Calculated properties

cubic perovskite PbSnO₃ by r²SCAN => cell volume per atom 13.4 Å³/atom [measured: PbSnO3 (Fd-3m): volume 15.39 Å³/atom (diffraction)]
trigonal Ta₂N₃ (P3̄m1) by PET-OMat-S (machine-learned potential) => cell volume per atom 10.5 Å³/atom
delta′-NbN (P6₃/mmc), at 5 GPa by r²SCAN => cell volume per atom 10.7 Å³/atom [measured: NbN (P63/mmc) at ambient pressure: volume 10.55 Å³/atom (diffraction)]
Mn3Cu3O8 (R-3m) by PBE+U => cell volume per atom 10.7 Å³/atom
Ir2GaSn (P-6m2) by GGA-PBE => cell volume per atom 18.3 Å³/atom
Ge4Te3Se (Pm-3m) by GGA-PBEsol => cell volume per atom 24.7 Å³/atom
rhombohedral AgCu₂Al (R3m), at 6 GPa by GGA-PBEsol => cell volume per atom 12.9 Å³/atom
trigonal ordered Ga₀.₅Al₀.₅As (P3m1) by GGA-PBEsol => cell volume per atom 22.8 Å³/atom
monoclinic ordered GeS₀.₂₅Se₀.₇₅ (Pm), under uniaxial strain of +2.4% in the [100] direction by DFT-LDA => cell volume per atom 21.0 Å³/atom
orthorhombic YAl₂BN₄ (Amm2) by PBE+D3(BJ) => cell volume per atom 13.6 Å³/atom
orthorhombic TiSi (Cmmm) by GGA-PBE => cell volume per atom 14.6 Å³/atom
rhombohedral LiICl₂ (R3̄m) by PBE+D4 => cell volume per atom 31.5 Å³/atom
rhombohedral Cr₂VWMn₄ (R3̄m), +2.25% (0001) biaxial strain by PET-OMAD-S (machine-learned potential) => cell volume per atom 11.7 Å³/atom
monoclinic Hf₃SiO₈ (P2/m) by SevenNet-0 (machine-learned potential) => cell volume per atom 11.5 Å³/atom
monoclinic ordered Ge₀.₂₅Sn₀.₇₅ (P2/m) by GFN1-xTB (tight binding) => cell volume per atom 31.1 Å³/atom
Ga3V3P8 (P-6) by r2SCAN+rVV10 => cell volume per atom 20.3 Å³/atom
orthorhombic V₃Os₃GeSi₂ (Ima2) by GGA-PBE => cell volume per atom 14.1 Å³/atom
HfGeZr2O8 (I-42m) by GGA-PBEsol => cell volume per atom 10.8 Å³/atom
hexagonal La₂ScAlO₆ (P6̄m2) by GGA-PBE => cell volume per atom 14.5 Å³/atom
Ga3Al2BN6 (Cm), at 6 GPa by GGA-PBEsol => cell volume per atom 9.8 Å³/atom
orthorhombic ordered Ca₀.₅Ba₀.₅HfO₃ (Amm2) by GGA-PBEsol => cell volume per atom 13.7 Å³/atom
AgZn (P4/mmm) by r²SCAN => cell volume per atom 15.5 Å³/atom [measured: AgZn (Pm-3m): volume 15.72 Å³/atom (diffraction)]
trigonal InScO₃ (P3m1) by GGA-PBEsol => cell volume per atom 11.7 Å³/atom
PtS2 (P-3m1) by PBE+D3(BJ) => cell volume per atom 17.3 Å³/atom [measured: volume 18.26 Å³/atom (diffraction)]